First-principles data

Formula, Space group, System, Theory, Remark, Result, expt.
CoGe2, Cmce, +0.75% biaxial strain in the (001) plane, r²SCAN, -, a-axis lattice constant 10.87 Å; unit-cell parameter b 5.645 Å; lattice constant c 5.578 Å; crystallographic density Dx 7.924 g/cm³; mean nearest-neighbour (NN) spacing 2.453 Å; shortest center-to-vertex distance in the Ge coordination polyhedron 2.450 Å, unstrained CoGe2 (face-centered orthorhombic): density = 7.5 g/cm³
V7Ir, I4/mmm, -, r²SCAN, -, a-axis lattice constant 4.209 Å; lattice constant c 11.92 Å; crystallographic density Dx 8.627 g/cm³; mean nearest-neighbour (NN) spacing 2.554 Å, -
Ga6PSb5, P3m1, -, r²SCAN, -, a-axis lattice constant 4.247 Å; lattice constant c 21.02 Å; crystallographic density Dx 5.351 g/cm³; mean nearest-neighbour (NN) spacing 2.577 Å, -
AlMo2W, Ama2, -, r²SCAN, -, a-axis lattice constant 4.932 Å; unit-cell parameter b 7.023 Å; lattice constant c 7.023 Å; crystallographic density Dx 11.00 g/cm³; mean nearest-neighbour (NN) spacing 2.546 Å, -
CSiTi2 MAX phase, -, ε_biax = +1.5% in the (0001) plane, r²SCAN, -, a-axis lattice constant 3.093 Å; lattice constant c 12.68 Å; crystallographic density Dx 4.295 g/cm³; mean nearest-neighbour (NN) spacing 2.270 Å; shortest center-to-vertex distance in the Si coordination polyhedron 2.686 Å; distance from Si to its farthest first-shell neighbor 2.686 Å, "unstrained CSiTi2 (P63/mmc): a = 3.047, c = 12.804 Å (powder XRD)"
Mn2YZn, R3m, -, GGA-PBEsol, -, a-axis lattice constant 3.908 Å; lattice constant c 15.02 Å; crystallographic density Dx 6.623 g/cm³; mean nearest-neighbour (NN) spacing 2.488 Å, -
ordered Mg0.875Zn0.125O, Cmmm, -, r²SCAN, -, a-axis lattice constant 5.949 Å; unit-cell parameter b 11.90 Å; lattice constant c 4.205 Å; crystallographic density Dx 4.056 g/cm³; mean nearest-neighbour (NN) spacing 2.094 Å, -
Al4Ga4Se7Te, P3m1, -, r2SCAN+D3(BJ), -, a-axis lattice constant 3.790 Å; lattice constant c 32.69 Å; crystallographic density Dx 4.358 g/cm³; mean nearest-neighbour (NN) spacing 2.464 Å; shortest center-to-vertex distance in the Ga coordination polyhedron 2.419 Å; distance from Ga to its farthest first-shell neighbor 2.587 Å, -
H2NiTi2, I4/mmm, -, r²SCAN, -, a-axis lattice constant 2.956 Å; lattice constant c 10.99 Å; crystallographic density Dx 5.409 g/cm³; mean nearest-neighbour (NN) spacing 2.048 Å, -
β-Ga2O3, C2/m, +1.5% biaxial strain in the (010) plane, r²SCAN, -, a-axis lattice constant 12.47 Å; unit-cell parameter b 3.022 Å; lattice constant c 5.915 Å; crystallographic density Dx 5.753 g/cm³; mean nearest-neighbour (NN) spacing 1.880 Å; shortest center-to-vertex distance in the O coordination polyhedron 1.847 Å, "Ga2O3 (C2/m): a = 4.982, c = 13.433 Å (298 K, on the paper's own axes); unstrained Ga2O3 (β, C2/m): density = 5.863 g/cm³"
cadmium oxide, R3m, -, r²SCAN, -, a-axis lattice constant 3.633 Å; lattice constant c 26.00 Å; crystallographic density Dx 6.457 g/cm³; mean nearest-neighbour (NN) spacing 2.203 Å, "CdO (cubic, Fm-3m): density = 8150 kg/m³ (298 K)"
B8BaCaNb2, Immm, -, r²SCAN, -, a-axis lattice constant 3.118 Å; unit-cell parameter b 5.408 Å; lattice constant c 16.05 Å; crystallographic density Dx 5.518 g/cm³; mean nearest-neighbour (NN) spacing 2.086 Å, -
ScSnZn, Cmcm, -, GGA-PBEsol, -, a-axis lattice constant 4.549 Å; unit-cell parameter b 7.875 Å; lattice constant c 6.456 Å; crystallographic density Dx 6.579 g/cm³; mean nearest-neighbour (NN) spacing 2.777 Å; average bond length from Zn to its 3 closest atoms 2.626 Å, -
BIn3N4, P-43m, -, r²SCAN, -, a-axis lattice constant 4.641 Å; crystallographic density Dx 6.832 g/cm³; mean nearest-neighbour (NN) spacing 1.836 Å, -
manganese diboride, Cmmm, -, r²SCAN, not the ground state, a-axis lattice constant 2.987 Å; unit-cell parameter b 5.176 Å; lattice constant c 3.083 Å; crystallographic density Dx 5.335 g/cm³; mean nearest-neighbour (NN) spacing 1.921 Å; average bond length from Mn to its 12 closest atoms 2.313 Å, MnB2 (P6/mmm): density = 5.3 g/cm³
rhombohedral double perovskite Ba2BiO6Sb, -, ε_biax = -2% in the (0001) plane, r²SCAN, -, a-axis lattice constant 5.958 Å; lattice constant c 15.05 Å; crystallographic density Dx 7.552 g/cm³; mean nearest-neighbour (NN) spacing 2.170 Å; strain perpendicular to the (0001) plane 2.151 %, "unstrained Ba2BiO6Sb (R-3): a = 6.057, c = 14.781 Å (diffraction)"